Calculated properties

NbVN (P4/nmm) was studied in RPA@r²SCAN, where its formation energy equals -0.91 eV/atom.

rhombohedral In4NPSb2 (R3m) (-1.5% isotropic strain within the (0001) plane) was studied in MACE-MPA-0 (machine-learned potential), where its energy relative to the unstrained cell equals 3.158 meV/atom and its mean in-plane stress, positive in tension equals -1.189 GPa.

SrTa7O9 (P4/mmm) was studied in HSE06, where its density of states within about 0.4 eV of the Fermi level equals 0.140 states/eV per atom, its shear modulus (Hill average) equals 144.5 GPa, its Young's modulus (Hill average) equals 361.1 GPa, its elastic constant C11 equals 554.2 GPa, its elastic constant C12 equals 109.6 GPa and its elastic constant C13 equals 110.0 GPa.

Within WC, trigonal GaBN2 (P3m1) (-2% isotropic strain within the (0001) plane) is found to have a calculated smallest direct gap of 3.105 eV.

cubic MoCl3 (Pm-3m) (under 1.5 GPa) was studied in MS-PBEl (remark: doubtful), where its extinction coefficient at 193 nm equals 1.460.

orthorhombic FeLaO3 (Imma) was studied in LAK, where its largest spin moment on one atom equals 4.197 μB. Measurements on FeLaO3 (orthorhombic perovskite, Pnma) find an ordered moment of 4.6 μB (for Fe).

tetragonal Zn2Rh4TiMg (P4/mmm) (shear strain of +3.6% between the [100] and [001] directions) was studied in SCAN, where its density of states within about 0.2 eV of the Fermi level equals 0.351 states/eV per atom.

Within HSE06, monoclinic Pd2RhIr5Zr8 (Cm) (same cell size and shape as Zr8Ir5RhCo2) is found to have a calculated band gap of 0.00 eV.

tetragonal Al2Se3 (I41md) was studied in r2SCAN, where its mean electron effective mass equals 0.35 m_e.

tetragonal Cu4Ni3Rh (I4/mmm) (under 10 GPa) was studied in MACE-MPA-0 (machine-learned potential), where its volume equals 11.3 Å³/atom.

Within PET-MAD-S 1.6 (machine-learned potential), tetragonal CdPd2MgSr (I-4m2) is found to have an elastic constant C44 of 22.81 GPa, a Poisson's ratio (Hill average) of 0.351, a longitudinal speed of sound in a polycrystal of 3.790 km/s, a transverse speed of sound in a polycrystal of 1.814 km/s and an elastic Debye temperature of 216.2 K.

rhombohedral Sr3SiN3 (R-3) was studied in PBEsol+D3(BJ), where its hole mass (harmonic mean over directions) equals 0.579 m_e.

rhombohedral Zn2HgBa (R3m) was studied in LDA (remark: doubtful: it includes the strain energy of another functional's geometry), where its formation energy equals -0.23 eV/atom.

monoclinic Zn4Te2SSe (Cm) was studied in r2SCAN, where its mean electron effective mass equals 0.16 m_e.

monoclinic ZnSnCu2O4 (P2/m) (under 16 GPa) was studied in PBEsol, where its median energy of the optical transitions equals 5.030 eV.

C2H2N2Se (Pnma) was studied in rVV10, where its volume equals 15.0 Å³/atom.

triclinic C3H6N8 (P-1) (under 2 GPa) was studied in r²SCAN+D3(BJ), where its calculated smallest direct gap equals 4.316 eV.

tetragonal GaCo2AgTe4 (I-42m) was studied in r2SCAN (remark: not the ground state; doubtful), where its density of states within about 0.2 eV of the Fermi level equals 0.811 states/eV per atom.

Within HSE06+D3(BJ), monoclinic ZrHfSeTe5 (Pm) is found to have a density of states within about 0.2 eV of the Fermi level of 0.138 states/eV per atom.

Within EV93, monoclinic C14H20CuF12N2O2 (P2/c) is found to have a largest spin moment on one atom of 0.566 μB.

Within r2SCAN, hexagonal CuCsBr3 (P63/mmc) is found to have a density of states within about 0.2 eV of the Fermi level of 0.704 states/eV per atom, a spin polarisation near the Fermi level of -99.13 % and a largest spin moment on one atom of 0.486 μB.

monoclinic C8H5NiS5 (P21) (under 6 GPa) was studied in r²SCAN+D3(BJ), where its lowest optical phonon at the zone centre (negative if imaginary) equals 37.52 cm⁻¹.

Within r2SCAN, tetragonal Ga4V5 (I4/mmm) (+0.75% isotropic strain within the (001) plane) is found to have a strain normal to the (001) plane of -0.888 %.

CsRbAu6Se4 (Cm) was studied in SevenNet-l3i5 (machine-learned potential), where its lowest optical phonon at the zone centre (negative if imaginary) equals 25.35 cm⁻¹.

Within r2SCAN, MnAl2HfO6 (R3) (remark: not the ground state) is found to have a net magnetic moment of 0.50 μB/atom.

chalcopyrite CdGeAs2 (+1.5% isotropic strain within the (110) plane) was studied in PBEsol, where its volume equals 25.5 Å³/atom.

Within MACE-MPA-0 (machine-learned potential), MoIrAu (P21/m) (on the lattice of MoIrNi) is found to have a bulk modulus of 546 GPa.

Within HSE06, trigonal Cr2FeSrO8 (P-3m1) (+1% [11-20] uniaxial strain) is found to have a density of states within about 0.4 eV of the Fermi level of 0.148 states/eV per atom, a spin polarisation near the Fermi level of -100 % and a largest spin moment on one atom of 4.053 μB.

tetragonal MnZr2Mg2 (I4/mmm) (-1% [110] uniaxial strain) was studied in mBEEF, where its density of states within about 0.2 eV of the Fermi level equals 0.722 states/eV per atom.

monoclinic C2H3AgClN (P21/m) (under 1.5 GPa) was studied in DSH, where its calculated smallest direct gap equals 6.056 eV.

tetragonal ordered Ga0.8Al0.2P (I-4m2) (under 3 GPa) was studied in TASK, where its onset of strong absorption (10 per μm) equals 3.848 eV, its reflectance at 589 nm equals 24.34 %, its refractive index at 589 nm equals 2.948, its extinction coefficient at 589 nm equals 0.000 and its extinction coefficient at 193 nm equals 2.958.

Sn2Ge6Se6TeS (Imm2) was studied in BLYP (remark: doubtful: it includes the strain energy of another functional's geometry), where its formation energy equals -0.19 eV/atom.